DFT results

Q: What does r²SCAN give for orthorhombic ordered Sn0.25Si0.75 (Pmma) (-2% uniaxial strain along [001])?
A: The average volume per atom is 23.1 Å3/atom.

Q: What does r²SCAN give for tetragonal tantalum palladium nickel germanide TaPdNi2Ge2 (P4mm)?
A: The average volume per atom is 14.0 Å3/atom.

Task: estimate the r2SCAN+SOC result for tetragonal palladium tetrafluoride (I41md).
Answer: average volume per atom 12.6 Å3/atom
Experiment gives PdF4 (Fdd2) a volume of 12.57 Å³/atom (diffraction).

Q: What does r²SCAN give for Hf3TiC2N2 (P-6m2)?
A: The average volume per atom is 11.6 Å3/atom.

Q: What does EAM (force field) give for cubic intermetallic Zr2WAu (Fm-3m)?
A: The average volume per atom is 20.6 Å3/atom.

Q: What does HSE06 give for tetragonal scandium nitride Sc4N3 (I4/mmm)?
A: The average volume per atom is 13.0 Å3/atom.

Q: What does TM give for rhombohedral rubidium silver bromide RbAgBr2 (R-3m)?
A: The average volume per atom is 30.3 Å3/atom.

Task: estimate the PET-OMat-S+D3(BJ) (machine-learned potential) result for monoclinic copper zinc indium selenide CuZnInSe3 (Cm).
Answer: average volume per atom 23.8 Å3/atom

Task: estimate the LDA result for Al3BN4 (P-43m) (at 6 GPa).
Answer: average volume per atom 8.8 Å3/atom

Task: estimate the PET-MAD-S 1.6 (machine-learned potential) result for tetragonal intermetallic Nb4Mn (I4/m) (+2% biaxial strain in the (001) plane).
Answer: average volume per atom 17.0 Å3/atom

Task: estimate the r²SCAN result for Al5PSb4 (I-4) (+1.2% biaxial strain in the (001) plane).
Answer: average volume per atom 27.8 Å3/atom

Task: estimate the HISS result for monoclinic scandium aluminum gallium nitride Sc2AlGaN4 (C2/m).
Answer: average volume per atom 9.9 Å3/atom

Q: What does r²SCAN give for rhombohedral intermetallic PdCu2Sn4 (R-3m)?
A: The average volume per atom is 20.4 Å3/atom.

Task: estimate the LDA result for tetragonal intermetallic Ti3RuCd2 (P4/mmm).
Answer: average volume per atom 16.2 Å3/atom

Q: What does LDA give for In3GaAl2As6 (Pmm2)?
A: The average volume per atom is 24.7 Å3/atom.

Q: What does PET-OMat-S (machine-learned potential) give for trigonal barium strontium tantalum oxide Ba3SrTa2O9 (P-3m1)?
A: The average volume per atom is 16.0 Å3/atom.
In experiments on Ba3SrTa2O9 (P63/mmc), the volume is 16.34 Å³/atom (diffraction).